Crystal	Symmetry	Case	Theory	Remark	Result	expt.
tetragonal YIrPO	P4/nmm	-	DFT (PBEsol)	-	average volume per atom 15.2 A^3/atom	-
Fe2CoGe	P4/mmm	-1% biaxial strain in the (100) plane	optB88-vdW	-	D(E) averaged from about 0.2 eV below to about 0.2 eV above EF 0.975 states/eV per atom; mean Fermi velocity ⟨vF⟩ 1.797 10⁵ m/s; DOS spin polarization near EF -72.22 %; largest atomic spin magnetic moment 2.317 μB	-
monoclinic Rb2KTlBr4	P2/m	-	DFT (r2SCAN)	-	conduction-band effective mass 0.59 m_0	-
tetragonal La3YSc4Sb4	I4mm	-	DFT (r2SCAN)	-	average volume per atom 28.0 A^3/atom	-
tetragonal NaAgGa2Te4	I-4	biaxially strained by -0.75% in the (001) plane	DFT (r2SCAN)	-	lowest optical phonon frequency at Γ (imaginary shown as negative) 26.62 cm⁻¹	-
rhombohedral HfNbC2	R-3m	biaxially strained by +1% in the (11-20) plane	rSCAN	doubtful: the average over energy may be far from the value at the Fermi level itself, and can even change the other way	D(E) averaged from about 0.2 eV below to about 0.2 eV above EF 0.318 states/eV per atom	-
tetragonal LaPt2Zn2	P4/mmm	-	MACE-MPA-0 (machine-learned potential)	-	lowest optical phonon frequency at Γ (imaginary shown as negative) 66.65 cm⁻¹	-
trigonal CsLiPdF6	P312	-	r2SCAN+D3(BJ)-ATM	doubtful	conduction-band effective mass 4.88 m_0	-
skippenite (Bi2Se2Te)	R-3m	-1.5% biaxial strain in the (0001) plane	HSE06+D3(BJ)	-	lowest optical phonon frequency at Γ (imaginary shown as negative) 46.79 cm⁻¹	-
trigonal Hf2TiSe6	P-3m1	in the Hf2TiS6 lattice	HSE06+D3(BJ)	-	D(E) averaged from about 0.2 eV below to about 0.2 eV above EF 0.092 states/eV per atom	-
tetragonal ordered Mg0.5Hg0.5Te	I-42d	-	DFT (LDA)	doubtful: it includes the strain energy of another functional's geometry	enthalpy of formation -0.45 eV per atom	-
monoclinic Zn3STeSe	Cc	-	DFT (PBEsol)	doubtful	average ε∞ 7.665; directionally averaged long-wavelength refractive index 2.769	-
cubic TiMn2Ga	Fm-3m	-	WC	doubtful	magnetic moment per atom 0.76 μ_B/atom	-
HfTiSn2C4	P3m1	-2% biaxial strain in the (11-20) plane	GW (G0W0@r2SCAN)	-	calculated minimum vertical band gap 1.797 eV	-
monoclinic ordered Sr2Cd0.5Hg0.5As2	Cm	-	vdW-DF2	-	average volume per atom 31.7 A^3/atom	-
CaCu2O3	Pmmn	-	SCAN	doubtful: it includes the strain energy of another functional's geometry	enthalpy of formation -1.60 eV per atom	-
Mg2CuAlSe4	I-42m	-	DFT (r2SCAN)	-	conduction-band effective mass 0.18 m_0	-
tetragonal SrPtPdGa2	I-4m2	-	DFT (PBEsol)	-	orientationally averaged unscreened plasma frequency 4.348 eV; ħω_p,ab 4.184 eV; free-carrier plasma energy in the c direction 4.659 eV; product of resistivity and electron mean free path, averaged over directions 14.89 10⁻¹⁶ Ω m²; ρλ perpendicular to the c-axis 13.57 10⁻¹⁶ Ω m²; product of resistivity and electron mean free path along the c direction 18.50 10⁻¹⁶ Ω m²	-
triclinic AgMnInTe3	P1	-	hybrid DFT (HSE06)	-	enthalpy of formation -0.51 eV per atom	-
LiZnPO4	I-4	+1% uniaxial strain along [100]	DFT (r2SCAN)	-	strain energy per atom 0.215 meV per atom; uniaxial tensile stress (negative in compression) 0.594 GPa	-
ZrAs	R3m	-	DFT (LDA)	-	average volume per atom 19.6 A^3/atom	ZrAs (P63/mmc): volume = 20.16 Å³/atom (diffraction)
orthorhombic NaScH4	Cmcm	-	PET-MAD-S 1.6+D3(BJ) (machine-learned potential)	doubtful: it relaxed to a cell whose proportions differ from the given one's by over 8%	lowest optical phonon frequency at Γ (imaginary shown as negative) -318.8 cm⁻¹	-
BaYCuSe3	Cmcm	-	DFT (PBEsol)	doubtful	static dielectric constant ε0 16.0	-
Sr2Ag6Al3Ga	P-6m2	-	SCAN+rVV10	doubtful	D(E) averaged from about 0.4 eV below to about 0.4 eV above EF 0.418 states/eV per atom	-
cubic TaNb6Au	Pm-3	-	optB88-vdW	doubtful: the average over energy may be far from the value at the Fermi level itself, and can even change the other way	D(E) averaged from about 0.2 eV below to about 0.2 eV above EF 1.391 states/eV per atom	-
orthorhombic Ta6AgAu3	Amm2	-	DFT (r2SCAN)	-	D(E) averaged from about 0.4 eV below to about 0.4 eV above EF 0.556 states/eV per atom; maximum zone-centre vibrational frequency of the computational cell 182.9 cm⁻¹; enthalpy of mixing ΔH_mix from the I4/mmm end members Ta3Au2 and Ta3Ag2 -6.281 meV per atom	-
rhombohedral beryllium telluride	R-3m	-	r2SCAN+D3(BJ)	-	ρ 4.844 g cm⁻³; mean distance to the closest neighbouring atom 2.450 Å; unit-cell parameter a 3.947 Å; length of lattice vector c 20.82 Å; avg. NN distance at the Be site (4 neighbors) 2.467 Å	BeTe (zincblende, F-43m): density = 5.09 g/cm³ (calculated (X-ray) density)
trigonal ordered Cd0.75Hg0.25S0.25Te0.75	P3m1	ε = -1.5% along [11-20], all other strain components zero	DFT (r2SCAN)	-	strain energy per atom 1.454 meV per atom; uniaxial tensile stress (negative in compression) -0.959 GPa	-
trigonal AlSCl	P3m1	-	HSE06+D3	-	calculated minimum vertical band gap 5.180 eV	-
FeSn4	I4/mmm	-	DFT (PBEsol)	-	B0 77 GPa	-
MgBeAsH	P3m1	-	DFT (PBEsol)	-	C44 34.71 GPa; Voigt-Reuss-Hill Poisson ratio ν_VRH 0.266; vL (polycrystal) 5.836 km s⁻¹; vt (polycrystal) 3.298 km s⁻¹; Debye temperature from elastic wave velocities 467.7 K	-
hexagonal aluminum monophosphide	P-6m2	-	r2SCAN+D3(BJ)	-	enthalpy of formation -0.15 eV per atom	AlP (F-43m): formation enthalpy = -39.8 kcal/mol (298 K)